How well do first-principles methods describe C7H8N2O2 (P-1)?

Volume: calculated: rVV10 9.079 Å³/atom; r2SCAN+rVV10 9.08 Å³/atom; HSE06+D3(BJ) 9.601 Å³/atom; vdW-DF2 9.718 Å³/atom; r2SCAN+D3(BJ) 9.235 Å³/atom; LDA 8.524 Å³/atom | experiment: 10.10 Å³/atom (223 K, diffraction)